Simulation summary

GGA-PBE predicts that SnSiC2 (P63mc) (-1.6% biaxial strain in the (0001) plane) (remark: without LO-TO splitting) has a highest-frequency Γ mode without LO–TO splitting of 871 cm^-1. GGA-PBE gives Li3Bi (trilithium bismuthide) (Fm-3m) (in the Li3Zn lattice) (remark: without LO-TO splitting) a highest-frequency Γ mode without LO–TO splitting of 368 cm^-1. GGA-PBE predicts that AuRb5Se3 (P-62m) (remark: without LO-TO splitting) has a highest-frequency Γ mode without LO–TO splitting of 146 cm^-1. MACE-MPA-0 (machine-learned potential) gives ordered Ta0.5Nb0.5P (Imm2) (ε_[010] = -1%, uniaxial) (remark: without LO-TO splitting) a highest-frequency Γ mode without LO–TO splitting of 313 cm^-1. GGA-PBEsol predicts that La2O2Se (P-3m1) (-0.5% biaxial strain in the (10-10) plane) (remark: without LO-TO splitting) has a highest-frequency Γ mode without LO–TO splitting of 391 cm^-1. GGA-PBEsol predicts that rhombohedral barium metatitanate (remark: without LO-TO splitting) has a highest-frequency Γ mode without LO–TO splitting of 519 cm^-1. Measurements on it find a highest zone-centre phonon of 522 cm⁻¹ (single crystal, Raman scattering). GGA-PBE predicts that ScInO3 (P6_3/mmc) (remark: without LO-TO splitting) has a highest-frequency Γ mode without LO–TO splitting of 615 cm^-1. r2SCAN+rVV10 predicts that ZrS2 (P-3m1) (remark: without LO-TO splitting) has a highest-frequency Γ mode without LO–TO splitting of 328 cm^-1. Experimentally, it has a highest zone-centre phonon of 334 cm⁻¹ (1T trigonal, 300 K, micro-Raman spectroscopy). GGA-PBE predicts that InAgPCl (P3m1) ((10-10) in-plane biaxial strain of +4.5%) (remark: without LO-TO splitting) has a highest-frequency Γ mode without LO–TO splitting of 322 cm^-1. SevenNet-0 (machine-learned potential) gives LiICl2 (R-3m) (remark: doubtful: it relaxed to a cell whose proportions differ from the given one's by over 8%; without LO-TO splitting) a highest-frequency Γ mode without LO–TO splitting of 459 cm^-1. MACE-MPA-0+D3(BJ) (machine-learned potential) predicts that H2Sb2HfO6 (P-3m1) (remark: without LO-TO splitting) has a highest-frequency Γ mode without LO–TO splitting of 1947 cm^-1. GGA-PBE gives Ti2LaKO6 (Amm2) (remark: without LO-TO splitting) a highest-frequency Γ mode without LO–TO splitting of 709 cm^-1. DFT-LDA gives vacancy-ordered double perovskite dipotassium hexabromoplatinate ((001) in-plane biaxial strain of -1.5%) (remark: without LO-TO splitting) a highest-frequency Γ mode without LO–TO splitting of 251 cm^-1. In the lab, unstrained K2PtBr6 (cubic, Fm-3m) shows a highest zone-centre phonon of 251 cm⁻¹ (powder, infrared and INS). PET-OMAD-S (machine-learned potential) predicts that Hf3Sb2S3 (P-62m) (remark: without LO-TO splitting) has a highest-frequency Γ mode without LO–TO splitting of 381 cm^-1. GGA-PBEsol gives HfGeO4 (P-421m) (remark: without LO-TO splitting) a highest-frequency Γ mode without LO–TO splitting of 812 cm^-1. SevenNet-0 (machine-learned potential) gives PbNiPd (P4/nmm) (remark: without LO-TO splitting) a highest-frequency Γ mode without LO–TO splitting of 181 cm^-1. GGA-PBEsol predicts that Al2Rh (Fm-3m) (in the PtAl2 lattice) (remark: without LO-TO splitting) has a highest-frequency Γ mode without LO–TO splitting of 291 cm^-1. SevenNet-l3i5+D3(BJ) (machine-learned potential) gives ZnSnO2 (P4mm) (remark: without LO-TO splitting) a highest-frequency Γ mode without LO–TO splitting of 499 cm^-1. GGA-PBE predicts that Al2GaYN4 (P3m1) (remark: without LO-TO splitting) has a highest-frequency Γ mode without LO–TO splitting of 771 cm^-1. GGA-PBEsol gives ordered Ta0.5Nb0.5N (Imm2) (remark: without LO-TO splitting) a highest-frequency Γ mode without LO–TO splitting of 599 cm^-1. r²SCAN gives ordered Ge0.25Si0.75 (P3m1) ((0001) in-plane biaxial strain of +3%) (remark: without LO-TO splitting) a highest-frequency Γ mode without LO–TO splitting of 474 cm^-1. Measurements on Ge0.25Si0.75 (diamond-type random alloy, Fd-3m) find a highest zone-centre phonon of 502 cm⁻¹ (film, 300 K, Raman scattering). GGA-PBEsol predicts that MgLiP (P4/nmm) (remark: without LO-TO splitting) has a highest-frequency Γ mode without LO–TO splitting of 455 cm^-1. r²SCAN predicts that Sn2MgSr2BaO8 (P-3m1) (remark: without LO-TO splitting) has a highest-frequency Γ mode without LO–TO splitting of 786 cm^-1. EAM (force field) predicts that fluorite-type CuAl2 ((001) in-plane biaxial strain of -1%) (remark: without LO-TO splitting) has a highest-frequency Γ mode without LO–TO splitting of 336 cm^-1.